Simulation summary

NiPtFeMn [P4mm, No. 99] / PBEsol / heat of formation -0.07 eV per atom
Ge₂BiSbTe₂Se₃ [Cm, No. 8] / LDA (remark: doubtful: it includes the strain energy of another functional's geometry) / heat of formation -0.16 eV per atom
In₃AsSb₂ [I4̄m2, No. 119] / PET-OMat-S (machine-learned potential) / heat of formation -0.14 eV per atom
HfSi2GeO8 [P-1] / PW91 (remark: doubtful: it includes the strain energy of another functional's geometry) / heat of formation -2.57 eV per atom
InGa₂N₃ [P2₁/m, No. 11] / PET-OMat-S (machine-learned potential) / heat of formation 0.02 eV per atom
ordered GaAl₀.₅In₀.₅O₃ [R3, No. 146] / SevenNet-0 (machine-learned potential) / heat of formation -2.05 eV per atom
ordered Sc₀.₇₅Al₀.₁₂₅In₀.₁₂₅N [Pm, No. 6] / PET-OMat-S+D3(BJ) (machine-learned potential) / heat of formation -1.71 eV per atom
In2AlGaO6 [R3] / PBE / heat of formation -1.92 eV per atom
PtSnS₂Se₂ [P2/m, No. 10] / LDA (remark: doubtful: it includes the strain energy of another functional's geometry) / heat of formation -0.47 eV per atom
Sn3SiO8 [R-3] / PBEsol (remark: doubtful: it includes the strain energy of another functional's geometry) / heat of formation -1.81 eV per atom
TiSiO₄ (titanium orthosilicate) [Pmn2₁, No. 31] / SevenNet-0 (machine-learned potential) / heat of formation -2.81 eV per atom
Cr₂MoGe₆ [C222, No. 21] / r2SCAN / heat of formation 0.16 eV per atom
WNbTa₈C₁₀ [P2/m, No. 10] / PET-OMat-S (machine-learned potential) / heat of formation -0.54 eV per atom
Re2WO9 [P-3m1] / PBEsol / heat of formation -1.97 eV per atom
α-silicon nitride [P31c, No. 159] / RPBE (remark: doubtful: it includes the strain energy of another functional's geometry) / heat of formation -0.93 eV per atom [measured: formation enthalpy = -828.7 kJ/mol, or -1.227 eV/atom (powder, 298.15 K, fluorine combustion calorimetry)]
MoWN [I4₁md, No. 109] / PBEsol / heat of formation -0.34 eV per atom